Computed values

orthorhombic AlFe3Ta3Si5 [Immm], (121) surface / r2SCAN / surface energy: 2.35 J/m²
Au3(NO2)4(NO3)16As [P-1] / HSE06+D3 / calculated band gap with spin-orbit coupling: 3.39 eV / density: 2.89 g/cm³ / energy above competing phases: 28 meV/atom
orthorhombic NbTe3 [Cmcm] / r²SCAN+D4 / density: 7.30 g/cm³ / energy above competing phases: 22 meV/atom / states at Fermi level: 0.41 per eV per atom
orthorhombic WBi2O6 [Aea2] / HSE06 / calculated band gap: 3.32 eV
Cd4TeS3 [P-43m], (110) surface / band alignment in G0W0 (on r²SCAN's bands) / ionisation energy by G0W0 at the most stable face: 6.84 eV / electron affinity by G0W0: 4.96 eV
monoclinic GdSO4F [P21/c] / an estimate of Ce³⁺'s light (PBEsol ΔSCF and a learned potential's force constants, scaled to measurement) / estimated energy of Ce³⁺'s 5d-4f emission: 4.28 eV
tetragonal AlMg30CuO32 [P4/mmm] / r2SCAN / density: 3.72 g/cm³ / energy above competing phases: 25 meV/atom / cohesive energy: 5.24 eV/atom
cubic PbNiHf [F-43m], treated as non-magnetic / r2SCAN / density: 12.62 g/cm³ / cohesive energy: 5.01 eV/atom
orthorhombic CoAs [Pnma] / r²SCAN, with faces that a learned potential relaxed and DFT didn't / formation energy of a 5 nm particle, from slabs that a learned potential relaxed and DFT didn't: -0.046 eV per atom
tetragonal SnGa2CdP4 [I-42m] / HSE06+D3 / calculated least direct gap: 1.86 eV / calculated band gap with spin-orbit coupling: 1.83 eV / density: 4.67 g/cm³ / energy above competing phases: 27 meV/atom
orthorhombic RhNiGe [Pnma], (013) surface, treated as non-magnetic / r2SCAN / surface energy: 1.83 J/m²
ZnInAsTe [R3m], (01-12) surface / r2SCAN (remark: may be polar) / surface energy: 0.64 J/m²
hexagonal In9Cu2Cs [P6/mmm] / r²SCAN+rVV10 / density: 7.02 g/cm³ / energy above competing phases: 48 meV/atom / cohesive energy: 2.83 eV/atom / states at Fermi level: 0.43 per eV per atom
double perovskite ScBa2SbO6 / r²SCAN+rVV10 / shear modulus: 104 GPa / Young's modulus: 256 GPa
Fe7Ni [Im-3m], (100) surface / r2SCAN / surface energy: 2.59 J/m²
Sr8Pa3IrF44 [P1], no spin / r2SCAN / volume: 14.9 Å³ per atom
monoclinic Zr3Hf4B2C4N2 [C2/m], treated as non-magnetic / r2SCAN / density: 8.77 g/cm³ / cohesive energy: 7.02 eV/atom / states at Fermi level: 0.357 per eV per atom
monoclinic Bi5Se5S2 [C2/m], (001) surface / r2SCAN (remark: on the S side of (001), O next to Bi, H to S) / barrier to splitting adsorbed H2O in r2SCAN: 0.69 eV / barrier to splitting gaseous H2O in r2SCAN: 0.30 eV / energy of H2O's fragments side by side in r2SCAN: 0.12 eV / transition-state energy for splitting H2O in r2SCAN: 0.303 eV
La4Al2O9 [P21/c] / r²SCAN+rVV10 / bulk modulus: 120 GPa
PdIn2 [Fm-3m] / r²SCAN+rVV10 / density: 8.64 g/cm³ / energy above competing phases: 19 meV/atom / cohesive energy: 3.70 eV/atom / states at Fermi level: 0.36 per eV per atom
triclinic OsGa7Cu8O16 [P1] / r²SCANh (remark: the magnetic order is undecided) / net magnetic moment: 0.03 μB per atom
ScCu4Sn [F-43m] / r2SCAN / density: 7.95 g/cm³ / energy above competing phases: 98 meV/atom / cohesive energy: 4.02 eV/atom / states at Fermi level: 0.64 per eV per atom
orthorhombic Ga2MnF6 [Pnma] / r2SCAN / volume: 14.5 Å³ per atom
AgMg2GaS4 [Pmn21], (120) surface / r2SCAN / surface energy: 0.53 J/m²